Computed values

At the r²SCAN level, AgPtAu2 (P-6m2) shows a volume of 16.8 A^3/atom.
At the PBE+D3(BJ) level, gray As shows a volume of 20.9 A^3/atom. Measurements on it find a volume of 21.33 Å³/atom (78 K, diffraction).
According to GGA-PBEsol, PbBr2 (P42/mnm) (biaxially strained by +1% in the (001) plane) has a volume of 37.7 A^3/atom. In experiments on unstrained PbBr2 (Pnma), the volume is 30.32 Å³/atom (diffraction).
At the GGA-PBEsol level, Sn2GeSiO8 (C2) (-1.5% uniaxial deformation along [100]) shows a volume of 15.6 A^3/atom.